zinc-blende indium(III) phosphide by DFT-PBEsol → mean electron mass 0.04 m_e; vs measured: electron mass 0.079 m_e (298 K, density-of-states)
YScGaN3 (P3m1), -0.75% biaxial strain in the (0001) plane by DFT-PBEsol → mean electron mass 0.35 m_e
tetragonal WMoGe (No. 119) by SevenNet-l3i5 (machine-learned potential) (remark: without LO-TO splitting) → top optical phonon 231 cm-1
half-Heusler NbFeBi (F-43m) by DFT (LDA) (remark: without LO-TO splitting) → top optical phonon 253 cm-1
K2PdBr4 (P4/mmm), +3% uniaxial strain along [001] by PBEsol0 → calculated smallest direct gap 3.243 eV; vs measured: unstrained K2PdBr4 (P4/mmm): optical gap 1.82 eV (single crystal, 8 K, optical absorption)
rhombohedral CsO₃Cl (No. 160) by DFT-PBEsol → shear modulus (Hill average) 8.42 GPa, Young's modulus (Hill average) 21.42 GPa, elastic constant C11 33.54 GPa, elastic constant C12 12.35 GPa, elastic constant C13 10.31 GPa
β-brass (CuZn) (No. 221), (111) biaxial strain, ε = +1% by SevenNet-0 (machine-learned potential) → energy relative to the unstrained cell 1.265 meV/atom, mean in-plane stress, positive in tension 1.552 GPa
antifluorite lithia, -3% biaxial strain parallel to (001), zero out-of-plane strain by PBE+D3 → calculated band gap 5.32 eV; vs measured: unstrained Li2O (Fm-3m): band gap 8.0 eV (single crystal)
bcc sodium by PET-OMat-S (machine-learned potential) → volume 36.9 Å³/atom; vs measured: volume 37.71 Å³/atom (5 K, diffraction)
zinc-blende ZnS (No. 216), [110] axis strained uniaxially by +2% by DFT-PBEsol → bulk modulus 77 GPa; vs measured: unstrained ZnS (cubic, F-43m): bulk modulus 76.5 GPa (single crystal, 293 K, from single-crystal elastic constants)
cubic NaLi₂Sb (No. 225) by DFT-PBEsol → lowest optical phonon at the zone centre (negative if imaginary) 141.6 cm⁻¹, mean lattice thermal conductivity at 300 K 3.544 W/(m K), mean lattice thermal conductivity at 300 K with a single isotope of each element 3.631 W/(m K)
zinc-blende CdTe (F-43m), -1% biaxial strain in the (001) plane by GW (G₀W₀@PBEsol) → calculated band gap 1.33 eV; vs measured: unstrained CdTe (F-43m): band gap 1.45 eV (bulk)